Simulation summary

- CuAgHgGeS3Te [P1]: r2SCAN+D3(BJ) formation energy per atom -0.3 eV atom⁻¹
- Mg2SSe [I-42d]: PET-OMAD-S (machine-learned potential) GH 14.23 GPa, Young's modulus E in the Hill approximation 38.98 GPa, elastic stiffness coefficient c11 60.71 GPa, elastic stiffness coefficient c12 44.78 GPa, elastic stiffness coefficient c13 44.63 GPa, elastic stiffness coefficient c33 59.81 GPa
- Ti2InN [R3m]: DFT-LDA (remark: doubtful: it includes the strain energy of another functional's geometry) formation energy per atom -1.3 eV atom⁻¹
- In3GaN4 [P-43m]: DFT-LDA cell volume per atom 14 Å³/atom
- Ga2Al4P3As3 [P3m1]: PET-MAD-S 1.6 (machine-learned potential) (remark: without LO-TO splitting) top zone-centre optical mode 459 1/cm
- ZrSn2S2Se4 [P3m1], -2.4% uniaxial strain along [0001]: HSEsol theoretical smallest valence-to-conduction band gap at the same k-point 1.573 eV
- Hg3ZnTe4 [I-42m]: r²SCAN lowest optical-branch frequency at the BZ center (negative for an imaginary mode) 20.29 1/cm
- CaAl2SeTe3 [P1]: GGA-PBEsol ρ 4.338 g/cc, mean NN distance 2.559 Å, unit-cell parameter a 6.433 Å, b lattice parameter 6.598 Å, c 6.660 Å
- Cs2ScO6Cl [Fm-3m]: DFT-LDA formation energy per atom -1.0 eV atom⁻¹
- Sr2ZrSnO6 [C2/m]: rigid-ion Morse (force field) lowest optical-branch frequency at the BZ center (negative for an imaginary mode) 46.02 1/cm
- MgMoO4 [I41/amd]: DD-r2SCANH theoretical smallest valence-to-conduction band gap at the same k-point 6.564 eV [experimental value: MgMoO4 (C2/m): optical gap 4.97 eV (the energy at which the edge's Urbach tails converge, from 100 to 500 K, by optical absorption, on a single crystal)]
- NiTi [P21/m], uniaxially strained by +2% along [100]: r²SCAN (remark: without LO-TO splitting) top zone-centre optical mode 259 1/cm
- Ga7AlTe8 [P3m1]: rVV10 (remark: without LO-TO splitting) top zone-centre optical mode 367 1/cm
- MoN2F4 [P-1], external pressure of 4 GPa: rVV10 cell volume per atom 13 Å³/atom
- BaP3 [C2/m]: r²SCAN lowest optical-branch frequency at the BZ center (negative for an imaginary mode) 68.00 1/cm
- Cs2K2Mg4SbAs3 [I4mm], biaxially strained by -0.75% in the (001) plane: HSE unit-cell parameter a 6.557 Å, c 17.24 Å, ρ 3.530 g/cc, mean NN distance 3.013 Å, minimum first-shell coordination distance d_min of Sb 2.878 Å, longest center-to-vertex distance in the Sb coordination polyhedron 2.878 Å